First-principles data

- monoclinic BST50 (BaSrTi$_{2}$O$_{6}$) (Pm, #6): vdW-DF-cx (remark: doubtful) hole mass (harmonic mean over directions) 1.155 m_e
- trigonal In$_{2}$Al$_{4}$N$_{5}$Sb (P3m1, #156), biaxial ε$_{∥}$ = -2%, (0001) plane: DFT-LDA density of states within about 0.4 eV of the Fermi level 0.112 states/eV per atom, energy relative to the unstrained cell 12.11 meV/atom, mean in-plane stress, positive in tension -7.207 GPa
- cubic CsMoH$_{3}$ (Pm$\bar{3}$m, #221): DFT (PBEsol) calculated band gap 0.00 eV
- wurtzite boron nitride: DFT (PBEsol) lattice constant a 2.542 Å, lattice constant c 4.205 Å, density 3.501 g/cm³, mean distance to the nearest neighbour 1.560 Å, shortest distance from N to its first shell of neighbours 1.560 Å, longest distance from N to its first shell of neighbours 1.575 Å [experiment: a = 2.55, c = 4.213 Å (w-BN, 298 K, X-ray structural analysis), density 3.49 g/cm³ (w-BN, wurtzite-like)]
- wurtzite SiGe (P63mc), +2% uniaxial strain along [1-100]: GFN1-xTB (tight binding) (remark: without LO-TO splitting) highest zone-center phonon 328 cm-1 [experiment: Si0.5Ge0.5 (diamond-type random alloy, Fd-3m): highest zone-centre phonon 490 cm⁻¹ (film, 300 K, Raman scattering)]
- monoclinic aluminum tantalate (AlTaO$_{4}$) (C2/c, #15), biaxial ε$_{∥}$ = +2.25%, (001) plane: DFT (PBEsol) calculated smallest direct gap 3.402 eV
- orthorhombic nickel germanide (Pnma, #62), under uniaxial strain of -1.5% in the [001] direction, other dimensions fixed: DFT-LDA mean distance to the nearest neighbour 2.291 Å, shortest distance from Ge to its first shell of neighbours 2.291 Å, longest distance from Ge to its first shell of neighbours 2.443 Å
- WMoS4, sheet, +1.5% uniaxial strain in its plane, at right angles to a shortest lattice vector, other dimensions held: r2SCAN meta-GGA electron affinity 4.38 eV
- wurtzite gallium arsenide, -1.5% strain applied along the [11$\bar{2}$0] axis: PET-MAD-S 1.6 (machine-learned potential) lowest optical phonon at the zone centre (negative if imaginary) 64.47 cm⁻¹
- tetragonal calcium peroxide (CaO$_{2}$) (I4/mmm, #139): DFT (PBE) (remark: doubtful) hole mass (harmonic mean over directions) 1.877 m_e
- hexagonal LiFeN (P6$_{3}$mc, #186), +1.5% strain applied along the [0001] axis: MACE-MPA-0 (machine-learned potential) (remark: doubtful: it relaxed to a cell whose proportions differ from the given one's by over 8%) volume 10.5 Å³/atom
- rhombohedral Ti$_{4}$CrN$_{5}$ (R$\bar{3}$m, #166), under an applied pressure of 6 GPa: DFT (PBE) volume 9.2 Å³/atom
- SnSi4 (R3m), +1.5% biaxial strain in the (0001) plane: WC (remark: doubtful: the gap is so narrow that the bands may be crossed or inverted) calculated band gap 0.10 eV
- monoclinic HfZr$_{2}$TiO$_{8}$ (P2, #3), shear strain of +2.25% between the [010] and [001] directions: PBEsol+U electron effective mass 0.82 m_e
- tetragonal HfZrTi$_{2}$O$_{8}$ (I$\bar{4}$, #82): PBEsol+U hole mass (harmonic mean over directions) 1.769 m_e
- CdMn2ZnTe4 (R3m), +1.6% uniaxial strain along [11-20]: DFT (PBE) (remark: doubtful: the gap is so narrow that the bands may be inverted) hole mass (harmonic mean over directions) 0.168 m_e
- La3LuO6 (Cm): DFT (PBE) density 7.225 g/cm³, mean distance to the nearest neighbour 2.301 Å, lattice constant a 13.68 Å, lattice constant b 3.938 Å, lattice constant c 6.552 Å, β of the conventional cell 116.4 °
- trigonal lanthanum scandate (LaScO$_{3}$) (P3m1, #156): GW (G0W0@PBE) calculated band gap 5.35 eV [experiment: LaScO3 (Pnma): band gap 6.0 eV (onset of optical conductivity)]
- SrBiCuO3 (#63): DFT (PBE) formation energy -1.34 eV/atom
- hexagonal Ga$_{2}$AlN$_{3}$ (P6$_{3}$mc, #186): PET-MAD-S 1.6 (machine-learned potential) volume 11.1 Å³/atom
- orthorhombic MgInAlO$_{4}$ (Imma, #74): DFT (PBEsol) hole mass (harmonic mean over directions) 1.409 m_e
- Ba2InSbO6 (P4/mmm): DFT (PBEsol) bulk modulus 136 GPa
- SnGe2Si5 (P3m1), -1.6% biaxial strain in the (0001) plane: r2SCAN meta-GGA lattice constant a 3.902 Å, lattice constant c 13.21 Å, density 3.856 g/cm³, mean distance to the nearest neighbour 2.397 Å, shortest distance from Ge to its first shell of neighbours 2.393 Å, longest distance from Ge to its first shell of neighbours 2.525 Å
- orthorhombic Sr$_{2}$ZnBi$_{2}$ (Ibam, #72), -1.2% strain applied along the [001] axis: PBE+D3 volume 33.7 Å³/atom